Computed values

Crystal, Symmetry, System, Functional, Remark, Result, experiment
CHf2N2Zr, P-3m1, "point defect Va_C^0, pure-element reservoirs, 24-atom supercell", revPBE, doubtful: it includes the strain energy of another functional's geometry, E_f 1.96 eV, -
As2Ga6P3Sb, Pm, -, LDA, doubtful: it includes the strain energy of another functional's geometry, formation energy -0.29 eV/atom, -
Au2Bi, Fd-3m, "neutral Bi vacancy, 24-atom cell, Bi-rich", PBEsol, doubtful, E_f 1.17 eV, -
bcc lithium, -, -, PET-OMAD-S (machine-learned potential), -, mean atomic volume 20.2 A^3/atom, "volume 21.63 Å³/atom (293 K, diffraction)"